- trigonal Ga2PAs (P3m1, no. 156): hybrid DFT (HSE06) computed energy band gap 1.55 eV; vs experiment: GaP0.5As0.5 (alloy, F-43m): band gap 2.05 eV
- tetragonal PtMn (P4/mmm, no. 123): DFT (PBEsol) (remark: doubtful: the run may have ended in a false, metastable or unconverged electronic or spin state) DOS within ~0.4 eV of EF 0.653 states/eV per atom, maximum atom-resolved spin moment 3.351 Bohr magnetons; vs experiment: ordered moment 4.3 μB (for Mn, atomically ordered)
- cubic CdZnAl4O8 (F-43m, no. 216): MACE-MPA-0 (machine-learned potential) isotropic shear modulus μ (Hill approximation) 75.28 GPa, E_Hill 197.5 GPa, elastic constant C11 231.1 GPa, elastic constant C12 146.6 GPa, elastic constant C44 110.8 GPa, VRH Poisson's ratio 0.312
- tetragonal Hf2Ni2Sn (P4/mbm, no. 127), [100] axis strained uniaxially by +1.5%: DFT (PBE) unit cell dimension c 3.374 Å, mass density 11.53 g/cm^3, average distance from each atom to its closest neighbor 2.638 Å, shortest bond length from Ni to its first coordination sphere 2.527 Å, distance from Ni to its farthest first-shell neighbor 2.838 Å, mean transverse strain ε_trans -0.492 %
- InC (Fm-3m), on the lattice of InN: DFT (PBEsol) average distance from each atom to its closest neighbor 2.320 Å, average C-site bond length (6 nearest neighbors) 2.320 Å
- orthorhombic MgZn2O3 (Imm2, no. 44): DFT (PBEsol) a 3.239 Å, b 9.676 Å, unit cell dimension c 4.536 Å, mass density 4.745 g/cm^3, average distance from each atom to its closest neighbor 1.969 Å, shortest bond length from O to its first coordination sphere 1.962 Å
- monoclinic TaMoPt4Si6 (Pm, no. 6), [001] axis strained uniaxially by -0.8%: MACE-MPA-0 (machine-learned potential) strain energy per atom 0.711 meV atom⁻¹, uniaxial stress (+ tensile, − compressive) -1.869 GPa
- trigonal Ge7Si (P3m1, no. 156), ε_biax = +3% in the (0001) plane, all other strains zero: PET-MAD-S 1.6 (machine-learned potential) strain energy per atom 18.94 meV atom⁻¹, direction-averaged in-plane stress σip (positive for tension) 4.189 GPa
- monoclinic GeSi5N8 (Pm, no. 6), ε_biax = -3.6% in the (100) plane, all other strains zero: PBE0 computed direct gap Eg,dir 7.054 eV
- monoclinic SiGe5N8 (Pm, no. 6), under biaxial strain of +0.75% in the (010) plane: DFT (PBEsol) (remark: doubtful) harmonic mean of the directional hole effective masses 4.078 m_e
- CsCl-type LuIr: DFT (r2SCAN) average volume per atom 18.7 Å³ per atom; vs experiment: volume 18.46 Å³/atom (diffraction)
- orthorhombic Ta2WFeB3 (Cmcm, no. 63): DFT (PBE) average volume per atom 10.9 Å³ per atom
- rhombohedral TiCrCN (R3m, no. 160): DFT (PBEsol) (remark: not the ground state) mass density 5.833 g/cm^3, average distance from each atom to its closest neighbor 2.047 Å, a 2.959 Å, unit cell dimension c 14.18 Å, average Cr-site bond length (6 nearest neighbors) 2.054 Å
- cubic EuBaHfTiO6 (F-43m, no. 216), under biaxial strain of -3% in the (001) plane: CHGNet 0.3.0+D3(BJ) (machine-learned potential) average volume per atom 12.8 Å³ per atom
- trigonal HfSSe (P3m1, no. 156), under +3.6% shear between [11-20] and [1-100]: DFT (LDA) computed energy band gap 0.00 eV
- SiO2 (P213): DFT (PBEsol) formation enthalpy -2.88 eV atom⁻¹; vs experiment: SiO2 (low quartz (α-quartz), P3121): formation enthalpy -910.9 kJ/mol (298 K)
- ZrMoSe2Te2, 2D form, keeping the ZrVSe2Te2 lattice: DFT (LDA) (remark: doubtful) electron work function 4.85 eV
- PbSb (P4/mmm): MACE-MPA-0 (machine-learned potential) formation enthalpy 0.11 eV atom⁻¹
- NbMoS4 (P-6m2): DFT (LDA) (remark: doubtful: it includes the strain energy of another functional's geometry) formation enthalpy -1.15 eV atom⁻¹
- orthorhombic SnZn6O7 (Imm2, no. 44): DFT (LDA) average volume per atom 12.1 Å³ per atom
- monoclinic Ti4Si3Ge (C2/m, no. 12): DFT (PBE) formation enthalpy -0.51 eV atom⁻¹
- orthorhombic Mn2HgSn (Pmmm, no. 47), under biaxial strain of +1.5% in the (100) plane: DFT (PBE) a 3.067 Å, b 3.832 Å, unit cell dimension c 6.220 Å, mass density 9.751 g/cm^3, average distance from each atom to its closest neighbor 2.897 Å, shortest bond length from Sn to its first coordination sphere 2.888 Å
- Mg4TeSe3 (R3m): MACE-MPA-0 (machine-learned potential) bulk modulus K 46 GPa
- trigonal Cu2InGaO4 (P-3m1, no. 164): DFT (PBEsol) elastic constant C33 414.1 GPa, elastic constant C44 22.59 GPa